DFT results

Within optB88-vdW, Ba2ZrNbO6 (Fm-3m) (at 6 GPa) is found to have an electronic density of states near the Fermi level (within about 0.2 eV) of 0.213 states/eV per atom.
Experiment gives YTaO4 (C2/c) at ambient pressure a band gap of 5.0 eV (transmittance). M-YTaO4 (C2/c) (at 3 GPa) was studied in HSE, where its calculated minimum direct band gap equals 5.901 eV.
AuIrO2 (P63/mmc) was studied in SG4, where its harmonic mean of the directional hole effective masses equals 3.073 m_e, its G_Hill equals 42.48 GPa, its VRH Young's modulus equals 119.0 GPa, its elastic stiffness constant C11 equals 260.7 GPa and its elastic stiffness constant C12 equals 141.3 GPa.
Within r²SCAN, Ca2ZnH3O3F3 (Cm) is found to have a static dielectric constant κ of 7.3.
Within PET-OMAD-S (machine-learned potential), TaTiN2 (P321) (remark: without LO-TO splitting) is found to have an ω_max(Γ) of 730 1/cm.
Within HSE12, Hf2ZrVN4 (P3m1) (at the lattice parameters of Hf2ZrTaN4) is found to have a calculated E_gap of 0.00 eV.
Within HSE, BaSrLaTaO6 (Cm) is found to have a calculated minimum direct band gap of 5.407 eV.
BaVPO6 (P312) was studied in r2SCAN+D3(BJ), where its m_e* equals 1.56 m_e.